With DFT-PBEsol, we obtain for sodium antimonite in P4mm ((110) biaxial strain, ε = -2%) (remark: doubtful) a mean electronic dielectric constant ε_∞ of 6.840 and an orientationally averaged refractive index in the long-wavelength limit of 2.615.
With DFT-PBE, we obtain for Zr3Si5C8 in P3m1 (remark: doubtful) a mean electronic dielectric constant ε_∞ of 13.10 and an orientationally averaged refractive index in the long-wavelength limit of 3.620.
Calculations on Sc2Cl3Br3 in R3 with r2SCAN+D3(BJ) yield a mean electronic dielectric constant ε_∞ of 3.568, an orientationally averaged refractive index in the long-wavelength limit of 1.889 and a birefringence (n_e − n_o) of -0.169.
Calculations on Sn3PtS7Se in R3m with DFT-PBEsol (remark: doubtful) yield a mean electronic dielectric constant ε_∞ of 8.309 and an orientationally averaged refractive index in the long-wavelength limit of 2.882.
With RPBE, we obtain for Na₂PtH₆ in Fm3̄m a mean electronic dielectric constant ε_∞ of 3.234, an orientationally averaged refractive index in the long-wavelength limit of 1.798 and a birefringence (n_e − n_o) of 0.000.
Calculations on InAlN2 in P3m1 (at 20 GPa) with DFT-PBEsol (remark: doubtful) yield a mean electronic dielectric constant ε_∞ of 5.893 and an orientationally averaged refractive index in the long-wavelength limit of 2.428.
With DFT-PBE, we obtain for scandium nitride in F4̄3m (lattice parameters set to GaN values) a mean electronic dielectric constant ε_∞ of 7.079, an orientationally averaged refractive index in the long-wavelength limit of 2.660 and a birefringence (n_e − n_o) of 0.000. In experiments on ScN (Fm-3m), the electronic permittivity is 8.3 (film, spectroscopic ellipsometry). In experiments on unstrained ScN (Fm-3m), the refractive index is 2.46.
Calculations on Ga₂PAs in Pmn2₁ with DFT-PBEsol (remark: doubtful) yield a mean electronic dielectric constant ε_∞ of 11.73 and an orientationally averaged refractive index in the long-wavelength limit of 3.424.
With DFT-PBE, we obtain for gallium phosphide in R3̄m ((101̄0) biaxial strain, ε = -2.4%) (remark: doubtful) a mean electronic dielectric constant ε_∞ of 12.28 and an orientationally averaged refractive index in the long-wavelength limit of 3.504. Experiment gives unstrained GaP (F-43m) an electronic permittivity of 9.08 and a refractive index of 3.31 (visible).
Calculations on Hf4S7Se in P3m1 (-2.25% biaxial strain in the (0001) plane) with PBE+D3(BJ) (remark: doubtful) yield a mean electronic dielectric constant ε_∞ of 10.56 and an orientationally averaged refractive index in the long-wavelength limit of 3.249.
Calculations on CaZn₂P₂ in P3̄m1 ((112̄0) biaxial strain, ε = +0.75%) with DFT-PBEsol (remark: doubtful) yield a mean electronic dielectric constant ε_∞ of 11.38 and an orientationally averaged refractive index in the long-wavelength limit of 3.374.
Calculations on GaAl₂PAs₂ in P3m1 (+1.5% uniaxial strain parallel to [0001]) with DFT-PBE (remark: doubtful) yield a mean electronic dielectric constant ε_∞ of 10.37 and an orientationally averaged refractive index in the long-wavelength limit of 3.220.
With DFT (LDA), we obtain for chlorargyrite (silver chloride) a mean electronic dielectric constant ε_∞ of 5.866, an orientationally averaged refractive index in the long-wavelength limit of 2.422 and a birefringence (n_e − n_o) of 0.000. Experiment gives it an electronic permittivity of 3.97 and a refractive index of 2.07 (face centered cubic, at 600 nm).
Calculations on layered hexagonal aluminum nitride (+2.4% uniaxial strain parallel to [0001]) with DFT-PBE yield a mean electronic dielectric constant ε_∞ of 4.704, an orientationally averaged refractive index in the long-wavelength limit of 2.169 and a birefringence (n_e − n_o) of 0.148. As measured, unstrained AlN (P63mc) has an electronic permittivity of 4.6 and a refractive index of 2.2.
Calculations on 4H-SnS2 in P63mc (+1.6% biaxial strain in the (0001) plane, other dimensions held) with r2SCAN+D3(BJ) yield a mean electronic dielectric constant ε_∞ of 7.114. When unstrained SnS2 (P-3m1) is measured, the electronic permittivity is 7.6 (in the basal plane).
With PBEsol+U, we obtain for titanium dioxide in Pnma (+0.75% [100]/[010] shear strain) a mean electronic dielectric constant ε_∞ of 4.074 and an orientationally averaged refractive index in the long-wavelength limit of 2.018. In the lab, unstrained TiO2 (phase not stated) shows a refractive index of 2.71. In the lab, unstrained TiO2 (rutile, P42/mnm) shows an electronic permittivity of 7.37 (weighted mean over directions).